Calculated properties

1. H1 Hf1 N1 in F-43m: SCAN+rVV10 volume 9.9 Å³ per atom
2. CdZn3SeTe3 in Amm2, -0.5% biaxial strain in the (010) plane: hybrid DFT (HSE06) calculated band gap 1.84 eV
3. Cs2 K2 Sb2 Zn1 in R-3m: DFT (r2SCAN) mean electron effective mass 0.28 electron masses
4. TiO (titanium monoxide) in P-62m: GFN1-xTB (tight binding) density of states within about 0.2 eV of the Fermi level 0.828 states/eV per atom
5. MnNi3 in R-3m: hybrid DFT (HSE06) calculated band gap 0.00 eV [measured: MnNi3 (ordered fcc, Pm-3m): band gap 0 eV (metallic, no gap)]
6. Ir8 Mn1 in I4/mmm: DFT (r2SCAN) density 20.87 g/cm³, mean distance to the nearest neighbour 2.700 Å, lattice constant a 8.134 Å, lattice constant c 3.831 Å, mean distance from the Ir site to its 12 nearest neighbours 2.711 Å
7. Pb1 Si1 Sn2 in P3m1, under 3 GPa: DFT-PBEsol (remark: without LO-TO splitting) highest zone-center phonon frequency 427 cm⁻¹
8. Cd1 Ga1 In1 Se2 Te2 in C2, under 4 GPa: SOGGA11 calculated band gap 1.47 eV
9. Ru3 Sb2 in P-3m1: MS0 density of states within about 0.2 eV of the Fermi level 0.652 states/eV per atom
10. Al2 As2 In1 N1 in Cm, under 12 GPa: DFT (r2SCAN) density of states within about 0.2 eV of the Fermi level 0.053 states/eV per atom
11. AlSe (aluminum monoselenide) in Fm-3m: r²SCAN+D3(BJ) density 4.479 g/cm³, mean distance to the nearest neighbour 2.698 Å, lattice constant a 5.396 Å, shortest distance from Al to another atom 2.698 Å
12. ScRhPt2 in P4/mmm: DFT (r2SCAN) density 14.52 g/cm³, mean distance to the nearest neighbour 2.775 Å, lattice constant a 3.925 Å, lattice constant c 3.995 Å, mean distance from the Pt site to its 12 nearest neighbours 2.792 Å
13. Li1 S2 Y1 in P4/mmm: GW (G0W0@r²SCAN) calculated smallest direct gap 1.875 eV
14. B2 Ba3 O6 P2 Sr3 in P-6m2: r²SCAN+D3(BJ) (remark: doubtful) hole mass (harmonic mean over directions) 0.973 m_e
15. NiAs-type RhBi in P63/mmc: WC volume 21.3 Å³ per atom [measured: volume 20.55 Å³/atom (diffraction)]
16. Cr1 Ta3 in Immm, constrained to the V3Cr lattice: MS-PBEl density of states within about 0.2 eV of the Fermi level 0.694 states/eV per atom, mean Fermi velocity 5.741 10⁵ m/s